YZrO2 (P4/mmm) / MACE-MPA-0 (machine-learned potential) / elastic stiffness c44: 15.08 GPa / Voigt-Reuss-Hill Poisson ratio ν_VRH: 0.424
monoclinic Hf1 O6 V1 W1 (P2, monoclinic) / LDA (remark: doubtful: it includes the strain energy of another functional's geometry) / formation energy per atom: -2.48 eV/atom
HfTiTa4 (F-43m) / r²SCAN+rVV10+SOC / D(E) averaged from about 0.2 eV below to about 0.2 eV above E_F: 2.110 states/eV per atom
monoclinic O3 Sn1 Ti1 (P2_1/m, monoclinic) / rVV10 / bulk modulus K: 46 GPa [measured: O3 Sn1 Ti1 (R-3): bulk modulus 23 GPa (synchrotron powder diffraction in a diamond anvil cell to 19 GPa)]
orthorhombic Ca2 Cs1 O5 Ta1 (Immm, orthorhombic) / HSE06 / lowest optical phonon frequency at Γ (imaginary shown as negative): 86.71 cm⁻¹
cubic Ag1 Ti1 Zn2 (Fm-3m, cubic) / mBEEF / calculated band gap: 0.00 eV
tetragonal Hg2 Sb4 Si1 Sn1 (I-4, tetragonal) / SevenNet-0 (machine-learned potential) (remark: without LO-TO splitting) / highest Γ-point phonon frequency: 274 cm⁻¹
hexagonal Ag1 Ba2 Li1 Sb2 (P-6m2, hexagonal) / HSE06 / calculated min. direct gap: 1.245 eV / hole effective mass (harmonic mean over directions): 0.145 m_0
GaB2As3 (Imm2) / optB88-vdW / calculated band gap: 0.84 eV
monoclinic Ba2 H2 I2 O1 S1 (Cm, monoclinic) / rVV10 / mean atomic volume: 26.7 Å³/atom
CaZn3SeTe3 (R3m) / LDA / formation energy per atom: -0.73 eV/atom
monoclinic O8 Pt1 S1 Se1 (Cm, monoclinic), under biaxial strain of -1.6% in the (010) plane / r²SCAN+D3(BJ) (remark: without LO-TO splitting) / highest Γ-point phonon frequency: 1352 cm⁻¹
cubic F6 Pb1 Rb2 Zn1 (Fm-3m, cubic), at p = 7.5 GPa / r²SCAN+rVV10 / mean atomic volume: 15.6 Å³/atom
orthorhombic Cd2 Hg1 Mg2 Te5 (Imm2, orthorhombic) / HSE06 / calculated band gap: 1.81 eV
monoclinic Cd1 Se3 Te1 Zn3 (Cm, monoclinic), [001] axis strained uniaxially by -1.5% / r2SCAN / E_strained − E_unstrained: 1.066 meV/atom / σ (uniaxial, tension positive): -0.884 GPa
c-Hf3N4, [110] axis strained uniaxially by -1.5% / PBEsol (remark: without LO-TO splitting) / highest Γ-point phonon frequency: 684 cm⁻¹
orthorhombic Au1 Ba1 Sr3 Zn1 (Pmm2, orthorhombic) / MACE-MPA-0 (machine-learned potential) (remark: doubtful: the cell and its end members may not have kept one structure) / mixing enthalpy with respect to P4/mmm Sr4ZnAu and P4/mmm Ba4ZnAu: 6.020 meV/atom
tetragonal Ag1 Ba1 Ga3 (I4mm, tetragonal), under biaxial strain of +2.4% in the (001) plane / r2SCAN / mean in-plane stress (negative in compression): 1.723 GPa
rhombohedral Bi1 Er2 Te1 (R-3m, rhombohedral) / PBEsol / lattice parameter a: 4.413 Å / lattice parameter c: 21.68 Å / crystallographic density D_x: 9.146 g/cm³ / average nearest-neighbor distance: 3.115 Å / min. Er–1NN distance: 3.106 Å / distance from Er to its farthest first-shell neighbor: 3.140 Å
monoclinic Al1 Ga3 N2 P2 (Pm, monoclinic) / TM / average electron effective mass: 0.20 m_0
PbBiO2F (P21/m), -1.5% uniaxial strain along [001] / PBEsol / E_strained − E_unstrained: 0.530 meV/atom / σ (uniaxial, tension positive): -0.627 GPa
trigonal I6 Rh1 Tl1 Zn1 (P312, trigonal) / r2SCAN (remark: without LO-TO splitting) / highest Γ-point phonon frequency: 198 cm⁻¹
Zn2SnSiAs4 (I-42m), at 0.5 GPa / MACE-MPA-0 (machine-learned potential) / mean atomic volume: 24.0 Å³/atom
monoclinic As1 Te2 (C2/m, monoclinic) / vdW-DF3-opt1 / mean atomic volume: 28.1 Å³/atom
tetragonal Ge1 Si1 Zr4 (I422, tetragonal) / HISS / D(E) averaged from about 0.2 eV below to about 0.2 eV above E_F: 0.372 states/eV per atom
trigonal Al1 B1 P2 (P3m1, trigonal), at p = 2.5 GPa / PBEsol on HSE06 bands+SOC / one-third of the trace of the electron mobility tensor at room temperature: 691.4 cm²/(V s) / electron mobility (⊥ c, 300 K): 622.1 cm²/(V s) / electron mobility parallel to c at room temperature: 830.1 cm²/(V s) / μ_h (300 K, directional average): 323.4 cm²/(V s) / hole mobility within the (001) plane at room temperature: 391.9 cm²/(V s) / hole mobility along the c axis at room temperature: 186.4 cm²/(V s)
LiBiCl6 (P312) / HSE06 (remark: without LO-TO splitting) / highest Γ-point phonon frequency: 287 cm⁻¹
hexagonal Ba1 Cu1 Si1 (P6_3/mmc, hexagonal) / PBEsol / ρλ along the c-axis: 30.11 10⁻¹⁶ Ω m²
tetragonal Ba4 Bi1 O1 Sb1 (I4mm, tetragonal) / mBEEF / mean atomic volume: 37.6 Å³/atom
rhombohedral Ba1 Cu2 Ga1 (R-3m, rhombohedral) / SCAN / mean atomic volume: 22.1 Å³/atom
tetragonal As1 Pt5 Zr1 (P4/mmm, tetragonal) / r²SCAN+rVV10 / calculated band gap: 0.00 eV
rhombohedral Cd2 Ni3 Si1 (R-3m, rhombohedral) / r2SCAN / lattice parameter a: 5.067 Å / lattice parameter c: 10.96 Å / crystallographic density D_x: 8.772 g/cm³ / average nearest-neighbor distance: 2.464 Å